[HSE06@PBE] α-tin selenide (#62), isolated sheet, 3 layers: conduction band minimum below the vacuum level = 3.5 eV [experiment: SnSe (orthorhombic (GeS-type, Pnma)): electron affinity = 4.03 eV ((100) face, photoemission plus optical absorption)]
[DFT-LDA] Mg2AsCl (#160), (11-20) surface, 10.9 Å film: conduction band minimum below the vacuum level = 4.1 eV
[DFT (PBEsol)] Li2RhGa (#216), (110) surface, 8.4 Å film: γ_surf = 1.2 J/m²
[r2SCAN meta-GGA] AgSbTeSe (I-4m2): average volume per atom = 26 Å3/atom
[DFT (PBEsol)] PbAs2O6 (#162), (11-20) surface, 7.5 Å film (remark: doubtful: it includes the strain energy of another functional's geometry): γ_surf = 0.8 J/m²
[rev-vdW-DF2] FeNbO2Se2 (#10): average volume per atom = 16 Å3/atom
[DFT-LDA] A15 Zr3Au (#223): density of states within about 0.4 eV of the Fermi energy = 1.010 states/eV per atom
[r2SCAN meta-GGA] CrMoCN (P-6m2): density of states within about 0.4 eV of the Fermi energy = 0.400 states/eV per atom
[r2SCAN meta-GGA] Hf2Zr3S10 (#12), isolated sheet, 1 layer (remark: doubtful: differences from other cells or methods may come from unequal k-meshes, smearings or other settings): electron effective mass m* = 0.54 m_0
[DFT (PBE)] anatase titanium dioxide (#141), (110) surface, 5.3 Å film: conduction band minimum below the vacuum level = 4.4 eV [experiment: TiO2 (anatase, I41/amd): electron affinity = 4.1 eV (conduction band minimum relative to vacuum)]
[WC] Mg2HgZnO4 (#38), neutral Mg vacancy, 32-atom cell, from the pure elements (remark: doubtful: it includes the strain energy of another functional's geometry): defect formation enthalpy ΔHf = 8.2 eV
[DFT (PBE)] BST50 (#38), substitutional N on the O site (site 2 of 4), 8.33% N (remark: doubtful): largest atomic spin magnetic moment = 0.247 μB
[DFT (PBEsol)] chalcopyrite silver gallium sulfide, (110) surface, 4.0 Å film: γ_surf = 0.4 J/m²
[DFT (PBE)] phenacite-type germanium nitride, (0001) surface, 7.7 Å film (remark: doubtful: it includes the strain energy of another functional's geometry): γ_surf = 2.0 J/m²
[revPBE+D3(BJ)] Sb2AsS2 (#12) (remark: doubtful): density of states within about 0.2 eV of the Fermi energy = 0.018 states/eV per atom
[SevenNet-l3i5 (machine-learned potential)] Fe3C2 (#139), (110) surface, 8.0 Å film: γ_surf = 0.8 J/m²
[PET-OMAD-S (machine-learned potential)] La3Si2 (P4/mbm), Sr substituting for La (4-fold site), 1 in 18: substitution energy E_sub = 0.3 eV
[DFT (PBE)] monoclinic nickel diphosphide (#15), (001) surface, 9.7 Å film (remark: doubtful: it includes the strain energy of another functional's geometry): γ_surf = 1.6 J/m²
[DFT (PBE)] TiSi (Cmmm) (remark: doubtful): average band velocity magnitude at EF = 4.146 10⁵ m/s
[DFT-LDA] tricobalt tetrasulfide (#141), substitutional Al on the Co site (6-fold site), 1 in 12 (remark: doubtful): density of states within about 0.4 eV of the Fermi energy = 0.702 states/eV per atom
[SevenNet-l3i5 (machine-learned potential)] ReMo3S3Se2Te3 (#8) (remark: doubtful: it includes the strain energy of another functional's geometry): formation energy from the elements = -0.4 eV per atom
[DFT-LDA] W2S3Se (#8), isolated sheet, 3 layers (remark: doubtful): electron effective mass m* = 0.57 m_0
[DFT (PBE)] 4H-silver (#194), (0001) surface, 12.1 Å film: mean nearest-neighbour distance = 2.917 Å, vertical distance between the film's topmost and bottommost nuclei = 9.647 Å, separation of the closest pair of atoms = 2.917 Å
[revPBE] Sc3InAlN5 (#160), substitutional Hg on the Al site, 1 in 4: largest atomic spin magnetic moment = 0.119 μB
[r2SCAN meta-GGA] In2PSb (#160), neutral Sb self-interstitial, 28-atom cell, from the pure elements: defect formation enthalpy ΔHf = 2.7 eV
[PBE0] Ti4N4Cl3Br (#42): calculated minimum vertical band gap = 2.326 eV
[optB88-vdW] alpha-chromium, (110) surface, 4.0 Å film (remark: doubtful): work function φ = 4.9 eV [experiment: Cr (Im-3m): work function = 4.5 eV]
[DFT (PBEsol)] In3P2Sb (P3m1), (11-20) surface, 6.5 Å film: ionization potential (IP) = 5.0 eV
[r2SCAN meta-GGA] hexagonal magnesium diboride: density of states within about 0.4 eV of the Fermi energy = 0.211 states/eV per atom
[DFT (PBEsol)] AlAsN2O (#9), substitutional Sn on the Al site, 1 in 6: substitution energy E_sub = 5.1 eV
[DFT (PBEsol)] Fe3Co2 (Fmmm), (010) surface, 3.9 Å film: calculated band gap = 0.0 eV
[DFT-LDA] In5P4As (R3m): polycrystalline shear modulus in the Voigt-Reuss-Hill approximation = 32.53 GPa, VRH Young's modulus = 84.27 GPa, second-order elastic constant C11 = 119.2 GPa, second-order elastic constant C12 = 46.77 GPa